First-principles data

Formula, Space group, Case, Functional, Remark, Mean atomic volume [Å^3/atom], experiment
BaMn2As2, I4/mmm, -, PBE, not the ground state, 20.5, -
Se, P3221, -, r2SCAN+D3(BJ), -, 28.5, Se (P21/c): volume 30.13 Å³/atom (diffraction)
Cr2 Na1 Nb1 O6, R3, -, PBE+U, -, 11.3, -
GeSi2N4, Imma, -, PBEsol, -, 8.8, -
N4 Nb1 Ti2 V1, Pmmm, -1% biaxial strain in the (001) plane, r²SCAN, -, 9.5, -
Al1 Ga1 N1 P1, P3m1, -1% biaxial strain in the (0001) plane, PBE, -, 15.5, -
PdAl, R-3m, -, AM05, -, 14.4, -
ordered Al0.5Ga0.5As, Pmn21, -, GFN1-xTB (tight binding), -, 22.8, -